Calculated properties

DFT-r2SCAN gives BaZnGaF7 (space group P2_1/c, #14) a gap slope with pressure of 38.1 meV/GPa, a theoretical gap slope with log volume of -2.50 eV, a theoretical least direct gap slope with log volume of -2.69 eV and a hydrostatic bulk modulus of 65.7 GPa.

DFT-r2SCAN predicts that La4Ir2Sn3Ge2 (space group C2/m, #12) has a mean Bader charge (La) of 1.41 e, a mean Bader charge (Ir) of -1.30 e, a mean Bader charge (Sn) of -0.79 e and a mean Bader charge (Ge) of -0.34 e.

DFT-r2SCAN predicts that Pt5Ge (space group P-1, #2) has a plasma frequency of 5.10 eV, a rms Fermi velocity of 4.46 ×10⁵ m/s, a resistivity times mean free path of 9.48 ×10⁻¹⁶ Ω m², a lowest plasma frequency of 4.60 eV, a highest plasma frequency of 5.70 eV and a resistivity times mean free path along best axis of 8.11 ×10⁻¹⁶ Ω m².

DFT-HSE06 gives LaY2TaO7 (space group Cmcm) a theoretical least direct gap of 5.56 eV, a theoretical band gap with spin-orbit coupling of 5.23 eV and a theoretical least direct gap with spin-orbit coupling of 5.44 eV.

DFT-r2SCAN predicts that Au2NbAl (space group P4/mmm, #123) has a nearest neighbours (Au–Al) of 2.71 Å and a nearest neighbours (Au–Nb) of 2.92 Å.

DFT-r2SCAN predicts that La(CO3)F (space group P-62m) has a field gradient Vzz (La) of 1.04 ×10²¹ V/m², a field gradient's asymmetry (La) of 0.83, a quadrupole coupling size (La) of 5.19 MHz, a highest NQR line (La) of 1.03 MHz, a field gradient Vzz (C) of 3.16 ×10²¹ V/m² and a field gradient's asymmetry (C) of 0.08.

r2SCAN+rVV10 predicts that Cs3La2ErTe6 (space group C2/m, #12) has a volume of 41.3 Å³ per atom.

DFT-r2SCAN gives La2MgZn4Ga3 (space group P-4m2, #115) a unscreened plasma energy of free electrons of 4.52 eV, a least unscreened plasma energy over polarisations of 3.62 eV, a lowest plasmon of 13.11 eV, a sunlight absorbed by an opaque piece of 41 %, a daylight through a 10 nm film of 21 % and a width of hyperbolic range of 0.00 eV.

DFT-r2SCAN gives La2Cu3Ga4Al (space group P-4m2) a width of hyperbolic range of 0.00 eV and a mean interband ε2 from 800 to 2500 nm of 28.

DFT-r2SCAN predicts that LaZr3N4 (space group P63/mmc) has a resistivity times mean free path along worst axis of 14.6 ×10⁻¹⁶ Ω m².

r2SCAN+rVV10 predicts that Sr2RhP (space group R3m) (remark: metallic, and in good metals electrons carry most of the heat) has a bulk over shear modulus of 2.92, a longitudinal sound speed of 3.36 km/s, a transverse sound speed of 1.63 km/s, a mean sound speed of 1.83 km/s, a Debye temperature of 175 K and a minimum lattice thermal conductivity of 0.38 W/(m K).

r2SCAN shifted to the HSE06 gap predicts that CsTiO(AsO4) (space group Pna2_1, #33) has a refractive index at long wavelengths of 1.89, an electronic permittivity of 3.56, a refractive index at 589 nm of 1.93, a birefringence at long wavelengths of 0.054, a birefringence at 589 nm of 0.064 and a Abbe number of 27. In the lab, CsTiO(AsO4) (Pna21) shows a refractive index of 1.9519 (single crystal, at 660 nm, greatest principal value, 298 K) and a size of the birefringence of 0.07 (at 1064 nm).

r2SCAN+rVV10 predicts that KAc5S8 (space group I-4, #82) has a nearest neighbours (Ac–S) of 2.99 Å and a nearest neighbours (K–S) of 3.13 Å.

DFT-r2SCAN predicts that PaO2F (space group P3m1, #156) has a nearest neighbours (Pa–O) of 2.07 Å and a nearest neighbours (Pa–F) of 2.38 Å.

r2SCAN+rVV10 gives In4GeSe4 (space group Pa-3, #205) a shear modulus of 16.7 GPa, a Young's modulus of 42.9 GPa, a Poisson ratio of 0.28, a density of 5.68 g/cm³, a hydrostatic bulk modulus of 33.3 GPa and a universal anisotropy index of 0.78.

DFT-r2SCAN predicts that LaNb2Ga2 (space group I4/mmm, #139) has a volume of 21.1 Å³ per atom.

r2SCAN shifted to the HSE06 gap gives SrCa4S5 (space group C2/m, #12) an onset of direct absorption at 1 per μm of 4.16 eV, a theoretical onset above band gap of 0.75 eV, an onset of direct absorption at 10 per μm of 4.28 eV, a direct absorption at 589 nm of 0.00 per μm and an efficiency of an ideal solar cell 0.5 μm thick by direct absorption of 0.0 %.

DFT-r2SCAN gives TiMnIrSn (space group F-43m, #216) a states at Fermi level with spin-orbit coupling of 0.47 per eV per atom.

DFT-r2SCAN predicts that La3YCu2O8 (space group P4mm, #99) has an energy above hull of 17 meV/atom, a cohesive energy of 6.20 eV/atom and a density of 6.53 g/cm³.

r2SCAN+rVV10 predicts that LaAuTe2 (space group Pbcm, #57) has a mean Bader charge (La) of 1.73 e, a mean Bader charge (Au) of -0.42 e and a mean Bader charge (Te) of -0.65 e.

DFT-HSE06 predicts that C14H22Cd2N6O12 (space group P-1, #2) has a theoretical least direct gap of 4.70 eV and a theoretical band gap with spin-orbit coupling of 4.66 eV.

DFT-r2SCAN gives Hf2Zn2Al (space group Cmmm, #65) a states at the Fermi level per eV per atom of its element (Hf 5d) of 0.84, a states at the Fermi level per eV per atom of its element (Zn 3d) of 0.019 and a states at the Fermi level per eV per atom of its element (Al 3p) of 0.16.

r2SCAN+U+rVV10 gives Rb2KWCl8 (space group P-1, #2) a sizes of spin moments (with spin-orbit coupling, W) of 0.63 μB and a net spin moment (with spin-orbit coupling) of 0.97 μB per formula unit.

DFT-r2SCAN predicts that Sr2Pt5Au5 (space group Pmmm) has a shear modulus of 53.7 GPa, a Young's modulus of 143 GPa, a Poisson ratio of 0.33, a density of 14.9 g/cm³, a hydrostatic bulk modulus of 137 GPa and a universal anisotropy index of 0.26.